Q: What does DFT (r2SCAN) give for zirconium titanium oxide (ZrTi2O6) (Cm, no. 8)?
A: The wavenumber of the lowest-lying optical phonon at the Brillouin zone centre (negative if imaginary) is 100.2 cm-1, the orientationally averaged electronic relative permittivity εr,∞ is 5.390 and the long-wavelength index of refraction (isotropic average) is 2.322.

Q: What does optPBE-vdW give for Cs2H6GeO6 (R-3, no. 148)?
A: The arithmetic mean of the Voigt and Reuss shear moduli is 4.86 GPa, the Hill Young's modulus EH is 13.48 GPa, the single-crystal elastic constant C11 is 36.46 GPa, the single-crystal elastic constant C12 is 19.46 GPa and the single-crystal elastic constant C13 is 19.52 GPa.

Q: What does DFT (r2SCAN) give for scandium palladium copper germanide (ScPdCuGe2) (I-4m2, no. 119) (biaxial ε∥ = -1.2%, (001) plane)?
A: The a is 3.889 Å, the unit-cell parameter c is 10.72 Å, the mass per unit volume is 7.379 g/cc, the average nearest-neighbor distance ⟨dNN⟩ is 2.527 Å, the minimum first-shell coordination distance d_min of Ge is 2.367 Å and the d_max from Ge to its first coordination shell is 2.454 Å.

Experiment gives Au3Zn (Cmce) a volume of 16.26 Å³/atom (diffraction).
Q: What does MACE-MPA-0 (machine-learned potential) give for Au3Zn intermetallic (P63/mmc, no. 194)?
A: The volume per atom is 17 Å3/atom.